AcP2O6Cl in C2/c by HSE06 => calculated direct band gap 5.98 eV, calculated band gap with SOC 5.98 eV, calculated direct gap Eg,dir with spin-orbit coupling included 5.98 eV
Sn2AgNiLa in P4/nmm by r²SCAN => K0 89 GPa
ordered Rb0.5Li1.5Te in C2/m by r²SCAN+rVV10 => ΔHf -1.18 eV per atom
WScRa2O6 in R-3m by r²SCAN+U => volume per atom 14.3 Å³/atom
Co2Fr3Cl8 in R-3m by r²SCAN+U+rVV10 => mean Bader charge on francium atoms 0.90 e, mean Bader charge on cobalt atoms 1.31 e, mean Bader charge on chlorine atoms -0.66 e
C10H15N3O8 in P1 by r²SCAN+rVV10 => electron band mass 12.00 mₑ
In4Pd2Y3 in P-6 by r²SCAN => N_4d(EF) of Y in states/(eV·Y atom) 0.55, N_4d(EF) of Pd in states/(eV·Pd atom) 0.10, N_5s(EF) of In in states/(eV·In atom) 0.022, N_5p(EF) of In in states/(eV·In atom) 0.26
GdZnIn in P63/mmc by r²SCAN => Im ε_inter at ħω = 3 eV 13, Im ε_inter at ħω = 5 eV 8.6
Bi2AgCs5 in R-3m by r²SCAN+rVV10 => electron mass m* in the basal (ab) plane 0.20 mₑ, effective electron mass in the c direction 0.19 mₑ
ZnAg2Li2F6 in C2/m by r²SCAN => electric field gradient Vzz at Li 0.022 ×10²¹ V/m², asymmetry parameter η of the Li EFG tensor 0.48, size of the Li NMR quadrupolar coupling CQ 0.021 MHz, highest Li NQR frequency 0.011 MHz, electric field gradient Vzz at Ag -6.16 ×10²¹ V/m², asymmetry parameter η of the Ag EFG tensor 0.29
AmCrSrRaO6 in C2/c by HSE06 => calculated direct band gap 2.34 eV
α-CaB2H8 in Fddd by r²SCAN => density of states effective mass for electrons 0.71 mₑ, effective density of states for electrons at T = 300 K 1.5e+19 cm^-3, energy distance from the lowest conduction band to the next 0.62 eV, hole effective mass mp* 1.4 mₑ, DOS effective mass m*_DOS (holes) 1.7 mₑ, 300 K effective density of valence-band states NV 5.7e+19 cm^-3
Pu3PaTl3S8 in R-3m by r²SCAN+rVV10 => E_above_hull 36 meV/atom, cohesive energy (E_coh) 4.89 eV per atom, crystallographic density Dx 7.09 g/cm³, heat of formation with spin-orbit effects included -1.534 eV per atom
Na3LaSc2Te6 in C2/m by r²SCAN+rVV10 => volume per atom 30.4 Å³/atom
Ni2MnCa2 in C2/m by r²SCAN => ΔHf -0.08 eV per atom
PdRhRuNb in Pmmm by r²SCAN => mean Bader basin volume V_Bader of Nb 12.2 Å^3, mean Bader basin volume V_Bader of Ru 15.6 Å^3, mean Bader basin volume V_Bader of Rh 15.6 Å^3, mean Bader basin volume V_Bader of Pd 15.3 Å^3
Bi2Sr5Sb2 in Cmce by r²SCAN+rVV10 => bandgap pressure coefficient αP -47.2 meV/GPa, calculated bandgap volume deformation potential αV 1.62 eV, calculated V(∂Eg^dir/∂V) 1.01 eV, bulk modulus of elasticity 34.3 GPa
Al2Mg7Ba3 in R-3m by r²SCAN => avg. Im ε_inter for λ from 800 to 2500 nm 44
RuPb3O7 in Cmmm by r²SCAN => mean Bader charge on lead atoms 1.79 e, mean Bader charge on ruthenium atoms 2.08 e, mean Bader charge on oxygen atoms -1.06 e
Zn5Sc4Ca in P4/mmm by r²SCAN => optical dielectric constant (real part, 633 nm) 0.68, absorptive part ε2 of the complex permittivity for 633 nm light 15
Na2CaHfO4 in P2/m by r²SCAN shifted to the HSE06 gap => direct absorption edge (α = 1 μm⁻¹) 5.68 eV, calculated absorption onset relative to the band gap 0.34 eV, direct absorption edge (α = 10 μm⁻¹) 6.49 eV, α_dir(589 nm) 0.00 per μm, limiting efficiency of a 0.5-micrometre-thick solar cell based on the direct absorption spectrum 0.0 %
Y2AlSi2 in P4/mbm by r²SCAN => ΔHf -0.77 eV per atom
HoYCBr2 in P3m1 by r²SCAN+rVV10 shifted to the HSE06 gap => refractive index extrapolated to infinite wavelength 2.60, optical dielectric constant 6.78, n(589 nm) 2.52, long-wavelength birefringence 0.296, birefringence value (Δn) at λ = 589 nm 0.107, direct absorption edge (α = 1 μm⁻¹) 1.62 eV
Pm2PrLi3Te6 in C2/m by r²SCAN+rVV10 => electron effective mass at 2° from c* 0.43 mₑ, conduction-band effective mass normal to that direction 0.36 mₑ
Pb3RaSe4 in Cmmm by r²SCAN shifted to the HSE06 gap + spin-orbit coupling => calculated absorption onset relative to the band gap 0.24 eV, direct absorption edge (α = 10 μm⁻¹) 1.59 eV, α_dir(589 nm) 28 per μm, limiting efficiency of a 0.5-micrometre-thick solar cell based on the direct absorption spectrum 16.0 %
Nb4SiSe8 in R3m by r²SCAN => hole effective mass mh* in the (001) plane 3.5 mₑ, mh* (∥ c) 48 mₑ
C in R-3m by r²SCAN+rVV10 => volume per atom 9.0 Å³/atom; vs lab value: C (Fd-3m): volume 5.67 Å³/atom (293 K, diffraction)
NiNaAsO4 in R-3 by HSE06 => calculated energy gap 4.75 eV
Co2NiP in I-4 by r²SCAN => N_3d(EF) of Co in states/(eV·Co atom) 0.59, N_3d(EF) of Ni in states/(eV·Ni atom) 0.35, N_3p(EF) of P in states/(eV·P atom) 0.13
CuPd4La2Sb3 in P-4m2, 121Sb Mössbauer spectroscopy by r²SCAN => site-averaged isomer shift δIS (rel. to InSb) 1.86 mm/s
TlInSiF6 in P3m1 by r²SCAN => electron band mass 0.84 mₑ
ZrNiBa2S5 in Cmc2_1 by r²SCAN+rVV10 => B/G 2.02, longitudinal sound velocity 4.32 km/s, shear-wave speed cs 2.36 km/s, average sound velocity 2.63 km/s, T_Debye 270 K, glass limit of κ_lat 0.60 W/m·K